Computed values

1. RbPbPdF6 in #74: r2SCAN volume 17.8 Å³/atom
2. BaNi2Rh in #166: r2SCAN volume 20.6 Å³/atom
3. CrIr in #65: r2SCAN volume 13.4 Å³/atom
4. Ra3NBr3 in #12: r2SCAN+rVV10 volume 38.0 Å³/atom
5. Ti3Ga5 in #47: r2SCAN volume 15.4 Å³/atom
6. Cs2TmLuO4 in #164: r2SCAN volume 17.7 Å³/atom
7. Pt9CuIn2 in #123: r2SCAN volume 15.6 Å³/atom
8. TmCo3B2 in #191: r2SCAN volume 10.5 Å³/atom [lab value: volume = 10.85 Å³/atom (diffraction)]
9. LuPdGa2 in #63: r2SCAN volume 17.6 Å³/atom
10. ZnIrSbO6 in #102: r2SCAN volume 11.0 Å³/atom
11. C16H16ClMnN2O3 in #4: r2SCAN+rVV10 volume 9.6 Å³/atom
12. Na3NpPu2Se6 in #12: r2SCAN+rVV10 volume 26.5 Å³/atom